ordered WGe0.5Si1.5 [Amm2, #38], (001) biaxial strain, ε = +1.6%
functional: DFT (PBEsol)
remark: doubtful
mean density of states in a window of roughly ±0.2 eV centred on EF: 0.109 states/eV per atom

Pt [Fm-3m]
functional: DFT (PBE)
mean density of states in a window of roughly ±0.2 eV centred on EF: 1.809 states/eV per atom
⟨vF⟩: 4.262 10⁵ m/s
VRH shear modulus G: 64.02 GPa
VRH Young's modulus: 177.3 GPa
c11: 324.2 GPa
c12: 223.7 GPa
measured: shear modulus 62 GPa, Young's modulus 171 GPa (face-centered cubic), C11 346.7 GPa (cubic, single crystal), C12 254 GPa (extrapolated to 0 K)

Ga4InAsSb4 [R3m, #160], +1% biaxial strain parallel to (11-20), zero out-of-plane strain
functional: DFT (PBE)
mean density of states in a window of roughly ±0.2 eV centred on EF: 0.053 states/eV per atom
E(ε) − E(0): 1.805 meV per atom
avg. in-plane stress (+ = tension): 1.040 GPa

Zn2PbGe2 [I4/mmm, #139]
functional: DFT (PBE)
mean density of states in a window of roughly ±0.2 eV centred on EF: 0.300 states/eV per atom

Heusler SnAg2Li
functional: DFT (PBEsol)
mean density of states in a window of roughly ±0.2 eV centred on EF: 0.227 states/eV per atom
⟨vF⟩: 12.26 10⁵ m/s

BiVK2O6 [P4/mmm, #123], under 4 GPa pressure
functional: DFT (PBEsol)
remark: doubtful
mean density of states in a window of roughly ±0.2 eV centred on EF: 0.200 states/eV per atom

NiFe2Co [P3m1, #156], at the lattice parameters of CoPd2Ni
functional: DFT-LDA
mean density of states in a window of roughly ±0.2 eV centred on EF: 1.271 states/eV per atom
⟨vF⟩: 2.061 10⁵ m/s
spin polarization P close to the Fermi level: -71.72 %
max. atomic spin moment ms: 2.601 μ_B

Sn2Mg3Pt3 [Pmm2, #25]
functional: DFT (PBE)
mean density of states in a window of roughly ±0.2 eV centred on EF: 0.381 states/eV per atom

PbSiBi2 [R3m, #160]
functional: DFT (PBE)
mean density of states in a window of roughly ±0.2 eV centred on EF: 0.481 states/eV per atom

Ge2SbGaTe5 [P3m1, #156], (0001) biaxial strain, ε = +1.5%
functional: rev-vdW-DF2
remark: doubtful
mean density of states in a window of roughly ±0.2 eV centred on EF: 0.260 states/eV per atom

Pt3PdSiGe3 [Pm, #6], (010) biaxial strain, ε = -1.6%
functional: PBE+rVV10L
mean density of states in a window of roughly ±0.2 eV centred on EF: 0.240 states/eV per atom

Ti [P6/mmm]
functional: DFT (PBEsol)
mean density of states in a window of roughly ±0.2 eV centred on EF: 0.945 states/eV per atom
⟨vF⟩: 2.320 10⁵ m/s